Within PBE0, NaMgBi in P4/nmm is found to have a computed smallest direct gap of 1.374 eV. In the lab, Al0.25In0.75P (alloy, P63mc) shows a band gap of 2.05 eV (nanostructure, 300 K, cathodoluminescence). Within GW (G0W0@PBEsol), ordered Al0.25In0.75P in P-43m, No. 215 is found to have a computed smallest direct gap of 1.807 eV. Within r2SCAN meta-GGA, TiSnS4 in I-4m2, No. 119 is found to have a computed smallest direct gap of 0.709 eV. Experiment gives MgSiO3 (enstatite, Pbca) a band gap of 8.8 eV (300 K, normal-incidence specular reflectance). Within HSEsol, LiNbO3-type MgSiO3 is found to have a computed smallest direct gap of 7.013 eV.